Simulation summary

- AlYO3, (11-20) surface slab, about 8 Å thick (on the ordered crystal's own axes): DFT-PBEsol VBM depth below vacuum 6.50 eV
- MoWGe2Si2 (C2/m), (110) face, 12.0 Å film: DFT-PBEsol average nearest-neighbor distance 2.579 Å, slab thickness between the outermost nuclei 11.04 Å, minimum nearest-neighbour distance 2.522 Å
- Sc2AlN3 (Immm), (001) surface, 4.6 Å film: DFT-PBE work function Φ 3.23 eV
- MnP-type VAs (Pnma), (001) surface, 9.4 Å film: PET-OMAD-S (machine-learned potential) E_surf 1.84 J/m^2
- SnSi5C6 (Cm), substitutional Al impurity at the Si site (site 3 of 5), 1 in 10: AM05 (remark: doubtful: it includes the strain energy of another functional's geometry) substitution energy 1.54 eV
- ZrSSe (P1), In substituting for Zr (next to 3 S and 3 Se), 1 in 12: DFT (LDA) (remark: doubtful: it includes the strain energy of another functional's geometry) substitution energy 4.08 eV
- LuSF (R-3m): DFT-PBEsol lattice parameter a 3.890 Å, cell parameter along the c axis 24.70 Å; vs measured: a = 3.975, c = 24.629 Å (diffraction)
- Ge3Si3N8 (Cc): DFT-PBEsol E_form -0.72 eV atom⁻¹
- InScY2N4 (Pmmm), substitutional Si impurity at the N site (next to 2 In, 2 Sc and 2 Y), 1 in 16: DFT-PBE lattice parameter a 3.426 Å, b 4.855 Å, cell parameter along the c axis 6.910 Å, average of the 6 shortest interatomic distances from the doping site 2.633 Å, ΔV/V (per-atom volumes) 5.664 %
- Si2GeSn (P3m1), (11-20) face, 4.1 Å film, hydrogen-capped: DFT-PBEsol VBM depth below vacuum 5.46 eV
- YInZn2Si2N6 (P1): PET-OMat-S (machine-learned potential) transverse acoustic velocity vT in polycrystalline form 3.789 km s⁻¹, ΘD (elastic) 543.4 K
- AlGa4InP6 (P3m1): PBE0 calculated largest spacing between adjacent energy levels near the Fermi level 2.551 eV, calculated energy of the lowest unoccupied state relative to the highest occupied state 2.551 eV
- SnGeSi8 (P1): DFT-PBEsol bulk modulus K 84 GPa
- Bi2O2Se (I4/mmm), (101) face, 11.1 Å film: DFT (LDA) E_surf 0.60 J/m^2
- SnGeSb2Te5 (Cm): DFT-r2SCAN calculated energy of the lowest unoccupied state relative to the highest occupied state 0.000 eV
- NbBiSn2O6 (R3), free-standing 2D crystal, 1 layer: DFT (LDA) (remark: doubtful: it includes the strain energy of another functional's geometry) E_form -1.86 eV atom⁻¹
- Ag3SBr (R3), substitutional Te impurity at the S site, 1 in 7: LAK (remark: doubtful: it includes the strain energy of another functional's geometry) substitution energy 0.29 eV
- FeBaO3 (Pm-3m): MACE-MPA-0 (machine-learned potential) isotropic aggregate VP 5.992 km s⁻¹, transverse acoustic velocity vT in polycrystalline form 3.289 km s⁻¹, ΘD (elastic) 463.4 K
- L12 ScIr3 (Pm-3m), (111) surface, 4.5 Å film: DFT-PBEsol electronic density of states near the Fermi level (within about 0.2 eV) 1.063 states/eV per atom
- MoWTaP3 (Amm2), neutral P vacancy defect (next to 4 Ta and 2 W), 30-atom cell: DFT-PBEsol electronic density of states near the Fermi level (within about 0.4 eV) 0.466 states/eV per atom
- rutile GeO2 (P42/mnm), (101) face, 12.1 Å film: DFT-r2SCAN average nearest-neighbor distance 1.819 Å, slab thickness between the outermost nuclei 11.41 Å, minimum nearest-neighbour distance 1.747 Å
- NbTiCN (R3m), substitutional Zr impurity at the Ti site, 1 in 7: DFT-r2SCAN (remark: doubtful: it includes the strain energy of another functional's geometry) substitution energy 0.21 eV
- HfNi3 (P63/mmc), (0001) surface, 10.7 Å film: RPBE (remark: doubtful: it includes the strain energy of another functional's geometry) E_surf 2.12 J/m^2
- BiSbSTe2 (R3m), free-standing 2D crystal, 1 layer: PBE+D3(BJ) (remark: doubtful) EA 4.87 eV
- Ga5N2PAs2 (Cm): mBJ calculated energy of the lowest unoccupied state relative to the highest occupied state 0.036 eV
- FeSi-type OsSi, (001) face, 11.9 Å film: PET-MAD-S 1.6 (machine-learned potential) E_surf 3.15 J/m^2
- Si3N4, (0001) surface slab, about 7 Å thick: DFT-r2SCAN VBM depth below vacuum 6.01 eV
- ThRu2B2 (Fddd), neutral B vacancy, 30-atom cell, from the pure elements: DFT-r2SCAN E_form 2.52 eV
- Sn2AgLi2 (I41/amd), (001) face, 14.9 Å film: DFT-PBEsol electronic density of states near the Fermi level (within about 0.2 eV) 0.440 states/eV per atom
- SrGaSiH (P3m1): SevenNet-l3i5 (machine-learned potential) average volume per atom 18.9 Å3/atom; vs measured: volume 19.00 Å³/atom (diffraction)
- MoReS4 (Cm): DFT-PBE electronic density of states near the Fermi level (within about 0.2 eV) 0.439 states/eV per atom
- SnSiO4 (Pmmm): rigid-ion Morse (force field) maximum phonon frequency at Γ (simulation cell) 988.6 cm^-1